Computed values

* spinel ZnGa<sub>2</sub>O<sub>4</sub>: HSE06, on the structure from r2SCAN0 optical dielectric constant ε<sub>∞</sub> calculated with HSE06 3.61 [experiment: electronic permittivity 3.78 (single crystal, infrared ellipsometry)]
* Cd3BeS4 (I-42m): HSE06, on the structure from r2SCAN optical dielectric constant ε<sub>∞</sub> calculated with HSE06 5.18
* In<sub>2</sub>SnO<sub>4</sub> (Ama2, no. 40): HSE06, on the structure from r2SCAN optical dielectric constant ε<sub>∞</sub> calculated with HSE06 4.01
* rock-salt BaO: HSE06, on the structure from r2SCAN+rVV10 optical dielectric constant ε<sub>∞</sub> calculated with HSE06 3.68 [experiment: electronic permittivity 3.83 (rocksalt)]